DFT results

Calculations on Pb2ZrGeO6 [#38] with GGA-PBEsol yield an electron band mass of 0.59 m_e.
Calculations on Ba2SnTiO6 [#123] (biaxially strained by +1.5% in the (001) plane) with rigid-ion Morse (force field) (remark: without LO-TO splitting) yield an ω_max(Γ) of 707 cm^-1.
When Si3N4 (P63) is measured, the formation enthalpy is -828 kJ/mol, or -1.226 eV/atom (powder, 298.15 K, fluorine combustion calorimetry). Calculations on willemite-II Si3N4 with LDA yield a formation enthalpy of -1.41 eV atom⁻¹.
Calculations on ordered Ba0.5Sr0.5TiO3 [#123] (biaxially strained by +1.2% in the (100) plane) with CHGNet 0.3.0 (machine-learned potential) yield a volume per atom of 12.9 Å^3/atom.